Simulation summary

With r2SCAN+rVV10, we obtain for LiY3SiSe6S (P21) an algebraically smallest principal piezoelectric strain constant under a polar-axis field of -20.0 pC/N, a maximum thickness-shear mode (TSM) coupling k² of 19.8 %, a max. clamped-film piezoelectric constant e31,f of 1.39 C m⁻² and a maximum energy harvesting figure of merit e31,f²/ε of 10.9 GPa.
With r2SCAN, we obtain for YPt2 (Fd-3m) an average volume per atom of 18.7 Å^3/atom. Measurements on YPt2 (Fd-3m) find a volume of 18.34 Å³/atom (diffraction).
With r2SCAN, we obtain for Al2O3 (Pbcn) a computed bandgap of 6.56 eV. In the lab, Al2O3 (α, R-3c) shows a band gap of 8.8 eV (300 K).
Calculations on LuCuS2 (P3m1) with HSE06 yield a computed bandgap of 2.41 eV.
Calculations on genthelvite (Zn4Be3Si3O12S) with r2SCAN yield an enthalpy of formation of -2.52 eV/atom.
Calculations on Y2MgTe2Br4 (C2/m) with r2SCAN yield a magnetic moment per atom of 0.00 μB per atom.
With r2SCAN, we obtain for CsIn(OH)4 (C2) a ρ of 4.32 g/cc, an energy above the convex hull of competing phases of 37 meV atom⁻¹ and a cohesive energy of 3.75 eV/atom.
With r2SCAN, we obtain for Ti6NbC (P-3m1) an average volume per atom of 16.0 Å^3/atom.
Calculations on La4Yb (R-3m) with LDA yield a ρ of 7.65 g/cc and a density of states at the Fermi energy of 1.68 per eV per atom.
With PBEsol, we obtain for LiSrTl (P63/mmc) a computed bandgap of 0.00 eV.
With PBEsol, we obtain for Sr3Ga2Si2 (Immm) a ρ(300 K) for 8 nm × 8 nm wire of 41.6 μΩ-cm.
With PBEsol, we obtain for Pt2CdZn (P4/mmm) a ρel-ph (T = 300 K, lowest-resistivity direction) of 2.58 μΩ-cm, a ratio of the largest to the smallest principal resistivity of 1.46, a phonon-limited electrical resistivity at 77 K from the Ziman formula of 0.64 μΩ-cm, a phonon-limited temperature coefficient of resistivity α (300 K) of 0.35 % per K, a τ_Drude(300 K) of 30.1 fs and a PBEsol plasma energy of 7.05 eV.